DFT results

Crystal	Symmetry	System	Method	Remark	Result	measured
sodium tungstate (Na2WO4)	Fd-3m, #227	-	DFT (PBEsol)	-	net magnetic moment 0.0 μB per atom	-
AlPt2Sc	Fm-3m, #225	-	DFT (r2SCAN)	-	volume 16 Å³ per atom	-
AlBiO6Te	P312, #149	-	hybrid DFT (HSE06)	-	calculated band gap 3.9 eV	-
AsClF4	P1, #1	-	r2SCAN+rVV10	-	volume 18 Å³ per atom	-
YOF	P-3m1	-	hybrid DFT (HSE06)	-	calculated least direct gap 6.63 eV	YOF (R-3m): band gap = 7.2 eV (powder)
Na3Al3(PO4)4	P21/c	-	NEVPT2	-	energy of Cr³⁺'s ⁴T2 band 2.09 eV; energy of Cr³⁺'s ⁴T1(F) band 3.12 eV	-
LiP9SiZn5	Pnma, #62	-	DFT (r2SCAN)	-	density 3.63 g/cm³; energy above competing phases 93 meV/atom; cohesive energy 3.07 eV/atom	-
CoSb4U2	P-4m2, #115	-	DFT (r2SCAN)	-	volume 25 Å³ per atom	-
CsTl2I3	Immm	-	r2SCAN+rVV10	-	volume 47 Å³ per atom	-
NaGdCu2P2	P-3m1	(0001) surface	RPBE	-	adsorption energy of N by RPBE 1.50 eV	-
ZrO2:Ge with a 3-fold VO beside the dopant (Δμ(O) = −3 eV)	-	-	VASP (HSE06 single points, Freysoldt)	Fermi level 2 eV below the conduction edge	formation energy 2.55 eV	-
GaP with one Tl atom knocked off its site	-	-	VASP (LDA)	-	displacement threshold 14.1 eV; least electron energy that displaces 757 keV; energy of the Frenkel pair 6.39 eV; pair's relaxation volume -2.33 Å³	-